Calculated properties

We ran rev-vdW-DF2 on Ag2CrBr6 (space group R-3) and found that its volume is 26.2 Å³/atom.

When LaFe$_2$AsN (space group Cmcm, No. 63) is calculated with r2SCAN meta-GGA, the volume is 14.3 Å³/atom.

We ran SevenNet-0 (machine-learned potential) on Sr$_3$LaRuZnO$_8$ (space group Amm2, No. 38) and found that its volume is 14.3 Å³/atom.

We ran PET-OMat-S (machine-learned potential) on V$_3$MoMn$_4$ (space group Pmmm, No. 47) and found that its volume is 12.3 Å³/atom.

We ran r2SCAN meta-GGA on Co$_3$Pd (space group I4/mmm, No. 139) and found that its volume is 12.0 Å³/atom.

We ran vdW-DF-cx on Sr$_3$InO (space group Pm$\bar{3}$m, No. 221) and found that its volume is 27.4 Å³/atom.

We ran DFT (PBEsol) on Sc$_2$AsSe (space group R$\bar{3}$m, No. 166) and found that its volume is 19.8 Å³/atom.

We ran PET-OMat-S (machine-learned potential) on YbAg$_2$Si$_2$ (space group I4/mmm, No. 139) and found that its volume is 18.3 Å³/atom.

We ran HSE06 hybrid DFT on BiGaO$_3$ (space group P2$_1$/c, No. 14) and found that its volume is 14.7 Å³/atom.

We ran r²SCAN+SOC on La4Au6CuAgAl8 (space group I-42m) and found that its volume is 20.5 Å³/atom.

When Cs$_2$PdTe$_2$ (space group Pbam, No. 55) is calculated with MACE-MPA-0 (machine-learned potential), the volume is 39.6 Å³/atom.

We ran MACE-MPA-0 (machine-learned potential) on Ga2MnWO8 (space group No. 65) and found that its volume is 10.7 Å³/atom.

When Mo$_3$Cr$_4$ (space group I4/mmm, No. 139) is calculated with r2SCAN meta-GGA, the volume is 13.3 Å³/atom.

When Mg$_4$ScTi$_3$Rh$_4$Pt$_4$ (space group P$\bar{4}$2m, No. 111) is calculated with r2SCAN meta-GGA, the volume is 15.3 Å³/atom.

When Pb$_2$Ca$_2$SbBiS (space group I4mm, No. 107) is calculated with DFT-LDA, the volume is 30.0 Å³/atom.

We ran DFT (PBEsol) on RbHgF$_2$Br (space group P2$_1$/m, No. 11) and found that its volume is 25.8 Å³/atom.

When TaMo$_5$ (space group C2/m, No. 12) is calculated with DFT (PBEsol), the volume is 15.6 Å³/atom.

When iron monoboride (FeB) (space group I4$_1$/amd, No. 141) is calculated with DFT (PBEsol), the volume is 7.8 Å³/atom. In the lab, FeB (Pnma) shows a volume of 8.23 Å³/atom (300 K, diffraction).

We ran r2SCAN meta-GGA on Hf6InGaN (space group P3m1) and found that its volume is 18.8 Å³/atom.

We ran SevenNet-0 (machine-learned potential) on La3MnFeSb3O14 (space group R-3m) and found that its volume is 13.7 Å³/atom.

When Au$_2$Ag$_3$ (space group Fdd2, No. 43) is calculated with EAM (force field), the volume is 17.2 Å³/atom.

When Zr2MoN3 (space group C2/m) is calculated with MACE-MPA-0 (machine-learned potential), the volume is 11.6 Å³/atom.

When Cs$_4$ZnCdSb$_2$H$_2$ (space group Pm, No. 6) is calculated with DFT (PBEsol), the volume is 35.6 Å³/atom.

We ran DFT-LDA on Pb$_2$GeBr$_6$ (space group P$\bar{3}$1m, No. 162) and found that its volume is 31.0 Å³/atom.